Computed values

formula & space group & system & method & remark & result & measured \\
\hline
beta-indium monoselenide & - & Ta dopant on a Se site, 1 in 16 & hybrid DFT (HSE06) & - & calculated maximum bandgap in the neighbourhood of the Fermi energy 0.419 eV; calculated energy gap between occupied and unoccupied states 0.022 eV; total magnetization of the cell 1 μB; largest local magnetic moment (spin contribution) 0.419 μB & InSe (P63/mmc): band gap 1.34 eV (as the energy of the lowest free exciton, at 17 K, by optical absorption, on a single crystal) \\
Cs$_{2}$AgAuCl$_{2}$Br$_{4}$ & I4/mmm, tetragonal & - & hybrid DFT (HSE06) & - & calculated maximum bandgap in the neighbourhood of the Fermi energy 1.689 eV; calculated energy gap between occupied and unoccupied states 1.284 eV & - \\
CuBiW$_{2}$O$_{8}$ & P1, triclinic & vanadium dopant on a W site (site 2 of 2), 1 in 8 & CAM-B3LYP & doubtful: the cells may differ in a second way, such as a distortion that only some of them made, so their differences needn't come from the stated change & calculated maximum bandgap in the neighbourhood of the Fermi energy 1.575 eV; calculated energy gap between occupied and unoccupied states 0.000 eV & undoped CuBiW2O8 (P1): band gap 1.8 eV (powder, UV-visible absorption) \\
Cd$_{4}$Hg$_{2}$SSe$_{5}$ & R3, rhombohedral & - & DD-PBE0 & - & calculated maximum bandgap in the neighbourhood of the Fermi energy 0.846 eV; calculated energy gap between occupied and unoccupied states 0.846 eV & - \\